Computed values

Crystal; Symmetry; Case; Functional; Remark; Result; measured
intermetallic W4Mn; R-3m; pressurized to 4.5 GPa; DFT (PBE); -; "lattice parameter a 2.772 Å; lattice parameter c 34.27 Å; D_calc 17.26 g/cc; average distance from each atom to its closest neighbor 2.675 Å; mean bond length between the W site and its 12 nearest neighbours 2.804 Å"; -
iron; I4/mmm; -; DFT (PBEsol); -; cell volume per atom 10.2 Å^3/atom; Fe (Im-3m): volume 11.64 Å³/atom (10 K, diffraction)
intermetallic TaWAl10; P312; -; rSCAN; doubtful; density of states within about 0.4 eV of the Fermi energy 0.264 states/eV per atom; -
SnPtSe4 (tin platinum selenide); P-3m1; -; PBE+D3(BJ); -; density of states within about 0.2 eV of the Fermi energy 0.169 states/eV per atom; -
Sr9Mg2Gd2Si10 (strontium magnesium gadolinium silicide); C2/m; -; PBE+U; -; "lattice parameter a 19.28 Å; b-axis length 4.693 Å; lattice parameter c 14.79 Å; ∠(a, c) of the conventional cell 112.6 °"; -
NaLaHf2O6 (sodium lanthanum hafnium oxide); I-42m; -; HSE06@PBE; -; calculated VBM–CBM gap 6.15 eV; -
CuPt-ordered InGaP2; R3m; under biaxial strain of +2% in the (0001) plane, other dimensions fixed; PET-OMAD-S (machine-learned potential); without LO-TO splitting; highest-frequency Γ mode without LO–TO splitting 330 1/cm; unstrained InGaP2 (alloy, F-43m): highest zone-centre phonon 372 cm⁻¹ (infrared transmission)
Na2CoNiO4; P-3m1; -; DFT-LDA; doubtful: it includes the strain energy of another functional's geometry; formation energy -1.47 eV atom⁻¹; -
EuB2Si2; I4/mcm; -; PBE+U; -; cell volume per atom 17.6 Å^3/atom; -
C15 CaNi2; -; pressurized to 1.5 GPa; MACE-MPA-0 (machine-learned potential); -; cell volume per atom 15.2 Å^3/atom; -
HfZrSi2 (hafnium zirconium silicide); Pmc21; -; DFT (PBE); -; cell volume per atom 17.4 Å^3/atom; -
Cd6ZnSTe6; Cm; ε_biax = +0.5% in the (100) plane; Stillinger-Weber (force field); -; cell volume per atom 31.9 Å^3/atom; -
SnZnS2 (tin zinc sulfide); R3m; -; rev-vdW-DF2; -; lowest Γ-point phonon frequency excluding acoustic modes (imaginary reported as negative) 39.67 1/cm; -
tungsten trioxide; Pm-3m; uniaxially strained by -1.2% along [111]; r2SCAN meta-GGA; without LO-TO splitting; highest-frequency Γ mode without LO–TO splitting 600 1/cm; -
CaMnF4; I4/mcm; -; r2SCAN meta-GGA; -; net spin moment 0.83 μ_B/atom; -
Hg4ZnTe5 (mercury zinc telluride); Imm2; -; Stillinger-Weber (force field); -; cell volume per atom 32.6 Å^3/atom; -
PdTe2; -; sheet, -2% biaxial strain in its plane; DFT (PBEsol); -; "orientationally averaged effective hole mass (harmonic average) 0.326 m₀; E_strain 6.049 meV atom⁻¹; avg. in-plane σ2D (tension > 0) -0.752 N/m"; -
Ta2O5; I4/mmm; -; CHGNet 0.3.0 (machine-learned potential); doubtful; energy difference ΔE with respect to the Pmm2 phase 54.34 meV atom⁻¹; -
InGa6Sb7 (indium gallium antimonide); Imm2; -; DFT (PBEsol); -; longest Sb bond length in the first coordination shell 2.805 Å; -
Sr5Ge3H; I4/mcm; -; PET-OMAD-S (machine-learned potential); -; "Voigt–Reuss–Hill shear modulus 20.73 GPa; E_VRH 51.28 GPa; elastic constant C11 61.13 GPa; elastic constant C12 17.81 GPa; elastic constant C13 22.19 GPa; elastic constant C33 46.77 GPa"; -
Pb2SSe; Pmm2; -; r2SCAN meta-GGA; doubtful; orientationally averaged effective hole mass (harmonic average) 0.144 m₀; -
L12 Fe3Ge; -; -; DFT (PBEsol); -; net spin moment 1.56 μ_B/atom; net moment 1.65 μB/atom (by magnetisation measurements)
tantalum nitride; Fm-3m; using the ZrN cell parameters; DFT-LDA; -; "density of states within about 0.2 eV of the Fermi energy 0.428 states/eV per atom; average vF 9.342 10⁵ m/s; Voigt–Reuss–Hill shear modulus 68.90 GPa; E_VRH 185.0 GPa; elastic constant C11 396.7 GPa; elastic constant C12 95.30 GPa"; unstrained TaN (ε, P-62m): Young's modulus 575.65 GPa (293 K)
gamma-indium monoselenide; -; uniaxially strained by +1.5% along [11-20]; PET-MAD-S 1.6+D3(BJ) (machine-learned potential); -; lowest Γ-point phonon frequency excluding acoustic modes (imaginary reported as negative) 36.26 1/cm; -